Simulation summary

formula & space group & case & theory & result & expt. \\
\hline
In2GaN3 & Imm2 & - & HSEsol & computed Eg^dir 1.004 eV & - \\
HfSnO4 & R-3m & - & SevenNet-l3i5 (machine-learned potential) & ΔEf -2.4 eV atom⁻¹ & - \\
MnBi2Te4 & - & isolated sheet & DFT (PBEsol) & ionization potential 4.8 eV & - \\
Heusler Co2FeSi & - & - & DFT (r2SCAN) & Fermi-surface average of vF 8.492 10⁵ m/s; maximum atom-resolved spin moment 3.090 μ_B & ordered moment = 2.6 μB (L2_1 full Heusler, for Fe, 300 K, XMCD at L2) \\